{"compound": "molybdic oxide (MoO₃)", "space_group": "P2₁, no. 4", "expt.": "MoO3 (Pnma): refractive index 2.3", "method": "r2SCAN, of the electrons alone, at long wavelengths", "optical birefringence": 0.354, "optical index n": 2.326}
{"compound": "PbSeO3", "space_group": "P21/m", "expt.": "refractive index 2.12 (mineral optics)", "method": "r2SCAN, of the electrons alone, at long wavelengths", "optical birefringence": 0.118, "optical index n": 2.106}
{"compound": "LuAuTe2", "space_group": "P-421m", "method": "r2SCAN, of the electrons alone, at long wavelengths", "optical birefringence": 0.361, "optical index n": 3.619}
{"compound": "β-gallium monosulfide", "space_group": "P6₃/mmc, no. 194", "expt.": "refractive index 2.715 (at 633 nm)", "method": "r2SCAN, of the electrons alone", "optical birefringence": 0.325, "optical index n": 2.421}
{"compound": "LaBi₂S₄Br", "space_group": "C2/m, no. 12", "method": "r2SCAN, of the electrons alone", "optical birefringence": 0.314, "optical index n": 2.959}
{"compound": "alpha-P3N5", "space_group": "C2/c", "method": "HSE06, of the electrons alone, at long wavelengths", "optical birefringence": 0.117, "optical index n": 1.910}
{"compound": "BaHSBr", "space_group": "P6₃mc, no. 186", "method": "r2SCAN, of the electrons alone, at long wavelengths", "optical birefringence": 0.070, "optical index n": 1.778}
{"compound": "Ra4PtSe3", "space_group": "Pm-3m", "method": "r2SCAN, of the electrons alone, at long wavelengths", "optical birefringence": 0.000, "optical index n": 2.391}